DFT results

AgInPb2 [P-6m2]
functional: DFT (PBEsol)
near-Fermi-level density of states (DOS, window half-width ≈ 0.2 eV): 0.430 states/eV per atom

NbVC [P3m1]
functional: DFT (PBEsol)
near-Fermi-level density of states (DOS, window half-width ≈ 0.2 eV): 0.593 states/eV per atom

Sn [P63/mmc]
functional: DFT (PBEsol)
near-Fermi-level density of states (DOS, window half-width ≈ 0.2 eV): 0.050 states/eV per atom

ordered Sn0.125Ge0.25Si0.625 [P3m1], at 2 GPa
functional: DFT (PBEsol)
near-Fermi-level density of states (DOS, window half-width ≈ 0.2 eV): 0.129 states/eV per atom

gamma-MoC
functional: DFT (PBE)
near-Fermi-level density of states (DOS, window half-width ≈ 0.2 eV): 0.207 states/eV per atom
Fermi-surface average of vF: 5.777 10⁵ m/s

Ti6InSb [P-6m2], at 7.5 GPa
functional: DFT (LDA)
near-Fermi-level density of states (DOS, window half-width ≈ 0.2 eV): 1.017 states/eV per atom

Fe3Sn [Fm-3m]
functional: DFT (PBEsol)
near-Fermi-level density of states (DOS, window half-width ≈ 0.2 eV): 0.845 states/eV per atom
Fermi-surface average of vF: 3.368 10⁵ m/s
degree of spin polarisation around EF: -33.91 %
highest spin magnetic moment among all atomic sites: 2.555 Bohr magnetons
experimental value: Fe3Sn (P63/mmc): ordered moment 2.2 μB (for Fe, saturation magnetisation)

SnV2CGe2 [I-4m2], on the lattice of SnSi2CGe2
functional: r2SCAN+rVV10
near-Fermi-level density of states (DOS, window half-width ≈ 0.2 eV): 0.760 states/eV per atom

NiPb3P4 [I-42m], +2% biaxial strain in the (100) plane
functional: RPBE
near-Fermi-level density of states (DOS, window half-width ≈ 0.2 eV): 0.304 states/eV per atom

InVC2 [P3m1]
functional: DFT (r2SCAN)
remark: doubtful
near-Fermi-level density of states (DOS, window half-width ≈ 0.2 eV): 0.292 states/eV per atom

Ni [Fm-3m]
functional: SCAN
near-Fermi-level density of states (DOS, window half-width ≈ 0.2 eV): 1.174 states/eV per atom
Fermi-surface average of vF: 3.648 10⁵ m/s
degree of spin polarisation around EF: -76.30 %
highest spin magnetic moment among all atomic sites: 0.769 Bohr magnetons
experimental value: ordered moment 0.6 μB (for Ni, reduced to saturation at 0 K)

Na3Au3Sb2 [R-3m]
functional: DFT (PBE)
remark: doubtful
near-Fermi-level density of states (DOS, window half-width ≈ 0.2 eV): 0.052 states/eV per atom